Simulation summary

crystal, space group, case, method, mean atomic volume [Å^3/atom], measured
cubic perovskite barium zirconate, -, Amm2 symmetry before relaxation, SevenNet-0 (machine-learned potential), 15.4, volume 14.73 Å³/atom (diffraction)
Ga3Al2BN6, "Cm, #8", at 6 gigapascals, SevenNet-0 (machine-learned potential), 10.0, -